Simulation summary

We ran GGA-PBEsol on W$_4$FeNiB$_4$ (C2/m, No. 12) (+1.5% biaxial strain in the (100) plane) and found that its density of states within about 0.2 eV of the Fermi level is 0.397 states/eV per atom, its energy relative to the unstrained cell is 9.374 meV/atom and its mean in-plane stress, positive in tension is 9.772 GPa. When a freestanding sheet of HfNBr (+1% biaxial strain in its plane) is calculated with GGA-PBEsol, the ionization energy is 6.15 eV. When orthorhombic GeS (Pnma) (+2% uniaxial strain along [001]) is calculated with LDA, the volume is 19.0 Å³/atom. When unstrained GeS (Pnma) is measured, the volume is 20.54 Å³/atom (diffraction). We ran AM05 on ZnRh2O4 (Fd-3m) and found that its theoretical smallest direct gap is 0.760 eV. As measured, it has an optical gap of 2.1 eV (absorption onset, p-type). When Cs2CuSbBr6 (P4/mmm) is calculated with WC, the energy of formation is -1.25 eV/atom. We ran r²SCAN on Mn$_2$YNbO$_6$ (Cc, No. 9) and found that its density is 4.775 g/cm³, its mean distance to the nearest neighbour is 1.990 Å, its lattice constant a is 11.92 Å, its lattice constant b is 7.829 Å, its lattice constant c is 6.179 Å and its β of the conventional cell is 110.8 °. When Pb$_3$SnTi$_2$O$_9$ (P4/mmm, No. 123) is calculated with GGA-PBE, the energy of formation is -1.98 eV/atom. We ran PBE+U on CsFeAlF$_6$ (Imma, No. 74) and found that its largest spin moment on one atom is 3.790 μB.